DFT results

* Bi1 Sb1 Te3 (space group P2/m), pressure: 0.5 GPa: PET-OMAD-S+D3(BJ) (machine-learned potential) (remark: without LO-TO splitting) highest optical phonon frequency at Γ 155 cm-1 [expt.: Bi1 Sb1 Te3 (alloy, R-3m) at ambient pressure: highest zone-centre phonon 155.5 cm⁻¹ (Raman)]
* O2 Sn1 (space group C2/m): GGA-PBEsol (remark: without LO-TO splitting) highest optical phonon frequency at Γ 730 cm-1 [expt.: O2 Sn1 (rutile, P42/mnm): highest zone-centre phonon 782 cm⁻¹ (single crystal, B2g)]